First-principles data

* Al [No. 225], under 10 GPa pressure: r2SCAN V/N 15 Å³ per atom [experiment: Al (Fm-3m) at ambient pressure: volume = 16.41 Å³/atom (diffraction)]
* InAl2PAs2 [I-4m2], -0.75% biaxial strain in the (001) plane: LDA calculated Eg (direct) 1.215 eV